When ordered InSe0.5S0.5 in P63mc is calculated with PBE+D3, the electron band mass is 0.10 m0.
In the lab, bulk HgTe (F-43m) shows a band gap of 0.0 eV (300 K). When the (110) face of cubic HgTe in F-43m (9.4 Å slab) is calculated with HSE, the calculated bandgap energy is 1.19 eV.
When an atomically thin sheet of BiSbTe3 is calculated with GGA-PBE, the calculated largest E_g near the Fermi energy is 0.832 eV and the calculated HOMO-LUMO energy gap ΔE_HL is 0.832 eV.
When a sheet of NbSSe in P-3m1 (1 layer) is calculated with PBE+D3(BJ), the E_f is -0.89 eV/atom.
We ran r²SCAN on a neutral Si vacancy (site 2 of 2) in SnSi2Ge3 in P3m1 (24-atom cell) and found that its DOS within ~0.4 eV of E_F is 0.177 states/eV per atom.
We ran GGA-PBEsol on the (11-20) surface of Cd2HgS2Te in P3m1 (4.3 Å film) and found that its ionization potential (IP) is 5.61 eV.
Measurements on Se (P21/c) find a volume of 30.28 Å³/atom (diffraction). We ran DFT-LDA on Se in C2 and found that its atomic volume is 22.8 Å³ per atom.
When the (11-20) face of In3Al2PAs4 in R3m (8.4 Å slab) is calculated with GGA-PBEsol, the EA is 3.84 eV.
We ran HSE06@PBE on the (001) face of Ge-III (H-terminated 7.1 Å slab) and found that its EA is 3.46 eV.
When TaNbV2O10 in P1 is calculated with GGA-PBEsol, the VRH shear modulus G is 47.01 GPa, the VRH Young's modulus is 127.0 GPa, the ω_max(Γ) of the simulation cell is 1034 cm⁻¹ and the E_mix (ref. NbVO5 and TaVO5, both Cm) is 1.691 meV per atom.
We ran r²SCAN on Cs2SnGeCl6 in P4/mmm (remark: doubtful: it includes the strain energy of another functional's geometry) and found that its E_f is -1.56 eV/atom.
When AgAlTe2 in P3m1 is calculated with PET-MAD-S 1.6 (machine-learned potential), the C44 is 5.20 GPa, the ν_VRH is 0.401, the longitudinal sound speed in the polycrystalline material is 3.279 km/s, the v_t (polycrystal) is 1.332 km/s and the Θ_D (elastic) is 142.6 K.
We ran r²SCAN on the (110) surface of Ta2W2TiC5 in I4/mmm (6.6 Å film) and found that its vacuum work function is 3.80 eV.
As measured, bulk SiC (F-43m) has a band gap of 2.3 eV. We ran GGA-PBE on the (110) face of zinc-blende SiC (H-terminated 12.3 Å slab) and found that its calculated bandgap energy is 1.83 eV.
We ran GGA-PBEsol on Al2AsSb in P3m1 and found that its calculated largest E_g near the Fermi energy is 0.381 eV and its calculated HOMO-LUMO energy gap ΔE_HL is 0.381 eV.
We ran PBE+D3(BJ) on the (010) face of Mg5ZnO6 in Cmmm (12.7 Å slab) (remark: doubtful: it includes the strain energy of another functional's geometry) and found that its E_surf is 1.35 J m-2.